PET-OMAD-S (machine-learned potential) gives Sn2Ge3 [R3m] an elastic modulus C44 of 22.23 GPa, a Poisson's ratio (Voigt–Reuss–Hill average) of 0.289, a Vickers hardness H_V from an empirical formula of 3.827 GPa, a v_L (polycrystal) of 3.933 km/s, a polycrystalline transverse sound velocity of 2.143 km/s and a Θ_D (elastic) of 236.1 K.

DSH+SOC predicts that Tl2PdCl3Br [Amm2] has a computed E_g (direct) of 3.870 eV.

DFT (PBEsol) predicts that Cu3Sc3SiSe8 [P-4] has an arithmetic mean of the Voigt and Reuss shear moduli of 5.05 GPa, a Hill Young's modulus E_H of 14.65 GPa, an elastic modulus C11 of 62.85 GPa, an elastic modulus C12 of 37.70 GPa and an elastic modulus C13 of 49.77 GPa.

optPBE-vdW predicts that Y2GaSb4 [P-4m2, no. 115] has a volume per atom of 28 Å³/atom.

r2SCAN meta-GGA predicts that TaPd2 [Cmcm, no. 63] (biaxially strained by +0.8% in the (001) plane) (remark: doubtful) has a computed band gap of 0.0 eV.

RPA@r2SCAN predicts that MgPtPd2 [P4/mmm, no. 123] has a formation energy per atom of -0.5 eV atom⁻¹.

r2SCAN meta-GGA gives magnesium ditelluride [Pnnm, no. 58] a volume per atom of 31 Å³/atom. In the lab, MgTe2 (Pa-3) shows a volume of 28.89 Å³/atom (diffraction).

PBEsol+DMFT gives Ti3Mo2 [R-3m, no. 166] a maximum long-time d-shell magnetic moment in the paramagnetic phase of 0.168 μB, a highest instantaneous on-site magnetic moment of the d electrons of 1.745 μB and a quasiparticle mass renormalization of 1.163.

DFT-LDA gives NbIr3 [Pm-3m] a formation energy per atom of -0.6 eV atom⁻¹.

mBEEF predicts that HfAu2Cu [P4/mmm] (on the lattice of TaAu2Cu) has a density of states N(E) averaged over approximately E_F ± 0.2 eV of 0.506 states/eV per atom.

DFT (PBEsol) predicts that MgBeZn2S4 [R3m, no. 160] has a Θ_D (elastic) of 385.8 K.

DFT-LDA predicts that In5P3AsSb [Cm, no. 8] has a volume per atom of 27 Å³/atom.

DFT (PBEsol) gives Mg2CdZnS4 [P-42m, no. 111] (remark: without LO-TO splitting) a highest phonon wavenumber at q = 0 (without LO–TO splitting) of 348 cm-1.

PET-OMat-S (machine-learned potential) gives Hf2Nb7 [C2/m, no. 12] a Θ_D (elastic) of 203.7 K.

HSEsol+SOC gives Ta2Ru3 [Fmmm, no. 69] a computed band gap of 0.0 eV.

r2SCAN meta-GGA predicts that Sr2CuZnO4 [P4/mmm] (-1% biaxial strain in the (001) plane) has a density of states N(E) averaged over approximately E_F ± 0.2 eV of 0.088 states/eV per atom, an E(ε) − E(0) of 2.189 meV/atom and an average in-plane stress (tensile positive) of -2.264 GPa.

HSE06+BSE gives strontium aluminum niobate [Fm-3m, no. 225] (+0.8% axial strain in the [110] direction) an E_b (lowest direct exciton) of 0.722 eV and a BSE refractive index at 589 nm of 2.196.

PET-OMat-S (machine-learned potential) predicts that AgSbSn [Amm2] (remark: doubtful: it relaxed to a cell whose proportions differ from the given one's by over 8%) has a volume per atom of 25 Å³/atom.

DFT (PBEsol) gives ZrAgAl [P-6m2, no. 187] (under uniaxial strain of +1.5% in the [0001] direction, other dimensions fixed) a frequency of the lowest Γ-point optical mode (negative values denote imaginary frequencies) of 105.6 cm-1.

optPBE-vdW predicts that HfSn2 [Cmcm, no. 63] (biaxially strained by -0.75% in the (001) plane) has a density of states N(E) averaged over approximately E_F ± 0.2 eV of 0.394 states/eV per atom, an E(ε) − E(0) of 0.890 meV/atom and an average in-plane stress (tensile positive) of -0.743 GPa.

r2SCAN meta-GGA predicts that Ti3WCo2 [P4/mmm, no. 123] has a volume per atom of 14 Å³/atom.

r2SCAN meta-GGA predicts that Sc4In2AlN7 [R3m, no. 160] has an electron effective mass of 0.51 m_0.

DFT (PBEsol) predicts that SrGaPO [P3m1] has a n_avg (long-wavelength limit, mean over directions) of 2.686 and a birefringence Δn (n_e − n_o) of -0.636.

HISS gives InGa3Al4As8 [R3m, no. 160] a computed band gap of 1.8 eV.

HSE06 hybrid DFT gives C40 tantalum digermanide ([0001]–[1-100] shear strain: +1.5%) (remark: without LO-TO splitting) a highest phonon wavenumber at q = 0 (without LO–TO splitting) of 256 cm-1.

PET-OMAD-S (machine-learned potential) gives SrMg2AuGa [I4mm, no. 107] an elastic modulus C44 of 22.90 GPa, a Poisson's ratio (Voigt–Reuss–Hill average) of 0.344, a v_L (polycrystal) of 3.431 km/s, a polycrystalline transverse sound velocity of 1.673 km/s and a Θ_D (elastic) of 195.8 K.

DFT (PBEsol) predicts that TaTi5Rh2 [P-4m2] has a frequency of the lowest Γ-point optical mode (negative values denote imaginary frequencies) of 110.1 cm-1.

WC gives HfZrTi2N2 [Pm, no. 6] a density of states N(E) averaged over approximately E_F ± 0.2 eV of 0.490 states/eV per atom.

DFT (PBEsol) predicts that TaNbCu3Al3 [P4mm] has a computed band gap of 0.0 eV.

rev-vdW-DF2 predicts that SrHgSn [P63mc, no. 186] has a density of states N(E) averaged over approximately E_F ± 0.2 eV of 0.176 states/eV per atom.

DFT (PBEsol) predicts that SrRhZn [P4/nmm, no. 129] has a volume per atom of 21 Å³/atom.

SevenNet-l3i5 (machine-learned potential) gives Hf2CO [I41/amd, no. 141] a bulk elastic modulus of 262 GPa.